Computed values

Q: What does hybrid DFT (HSE06) give for Sr$_2$NiCu (R3m, rhombohedral) (in the Sr$_2$AuCu lattice) (remark: doubtful)?
A: The mean Fermi velocity is 4.463 10⁵ m/s.

Task: estimate the hybrid DFT (HSE06) result for ordered Cd$_{0.75}$Zn$_{0.25}$Te$_{0.75}$S$_{0.25}$ (Pmm2, orthorhombic) (under uniaxial strain of +1% in the [001] direction).
Answer: lowest optical phonon at the zone centre (negative if imaginary) 34.21 cm⁻¹

Q: What does DFT (r2SCAN) give for B$_7$P$_4$Sb$_3$ (R3m, rhombohedral)?
A: The volume is 14.4 Å³/atom.

Task: estimate the r²SCAN+D3(BJ)-ATM result for paramelaconite (Cu$_4$O$_3$).
Answer: volume 11.7 Å³/atom
When it is measured, the volume is 12.09 Å³/atom (diffraction).

Q: What does SG4 give for GaB4As3PSb (P1)?
A: The calculated band gap is 0.74 eV.

Q: What does DFT (PBEsol) give for ordered Al$_{1.5}$Ga$_{0.5}$NAs (Cmm2, orthorhombic)?
A: The lowest optical phonon at the zone centre (negative if imaginary) is 100.7 cm⁻¹.

Q: What does r²SCAN+D3(BJ) give for CdThF6 (Fm-3m)?
A: The static dielectric constant is 5.6.

Task: estimate the BLYP result for In$_2$Al$_2$N$_3$As (Pm, monoclinic) (biaxially strained by -2% in the (001) plane).
Answer: density of states within about 0.2 eV of the Fermi level 0.202 states/eV per atom, energy relative to the unstrained cell 7.154 meV/atom and mean in-plane stress, positive in tension -3.396 GPa